r2SCAN run on In8Mg in I4/mmm finished: atomic volume = 25.4 Å^3/atom
r²SCAN+rVV10 run on NbTl2CsS4 in I-42m finished: atomic volume = 30.5 Å^3/atom
r2SCAN run on Ir2Mg2Si in C2/c finished: atomic volume = 17.2 Å^3/atom
r2SCAN run on AlTi8Sb2 in C2/m finished: atomic volume = 18.1 Å^3/atom
r²SCAN+rVV10 run on C20H40N4P2 in P-1 finished: atomic volume = 8.4 Å^3/atom
r²SCAN+rVV10 run on HoSm2K3Te6 in C2/m finished: atomic volume = 35.5 Å^3/atom
r2SCAN run on LiPO2F2 (lithium phosphorodifluoridate) in C2/c finished: atomic volume = 14.6 Å^3/atom
r²SCAN+rVV10 run on CH4LaNaO7P2 in P21/c finished: atomic volume = 10.7 Å^3/atom [measured: volume = 10.98 Å³/atom (298 K, diffraction)]
r2SCAN run on Ga2Zn8Ag in C2/m finished: atomic volume = 16.1 Å^3/atom
r2SCAN run on CoLuGe2 in Cmcm finished: atomic volume = 16.9 Å^3/atom
r2SCAN run on ZnIr2Y3 in P4/mmm finished: atomic volume = 20.8 Å^3/atom
r2SCAN run on AlCu2Ca2 in Immm finished: atomic volume = 21.1 Å^3/atom
r²SCAN+U run on Li2MnNpCl8 in P2/m finished: atomic volume = 24.3 Å^3/atom
r2SCAN run on ZnNa6F8 in Fm-3m finished: atomic volume = 12.8 Å^3/atom
r2SCAN run on Au6SrBa12 in Im-3 finished: atomic volume = 46.9 Å^3/atom
r2SCAN run on Al2V4CN in P-3m1 finished: atomic volume = 11.7 Å^3/atom